| Compound | Symmetry | observed | Functional | Volume [Å³ per atom] |
|---|---|---|---|---|
| Y7Ge | P21/c | - | r²SCAN | 31.6 |
| MoCu4O5 | #102 | - | r²SCAN | 13.0 |
| Al3B | #63 | - | r²SCAN | 13.6 |
| triphosphorus pentanitride | #14 | P3N5 (Imm2): volume = 9.25 Å³/atom (diffraction) | r²SCAN | 11.5 |
| MoCoPd3P5 | Pnma | - | r2SCAN+rVV10 | 14.6 |
| Ba2InCrN4 | C2/m | - | r²SCAN | 18.1 |
| V3Te | #223 | - | r²SCAN | 14.6 |
| BiAl2Sb | #3 | - | r2SCAN+rVV10 | 27.6 |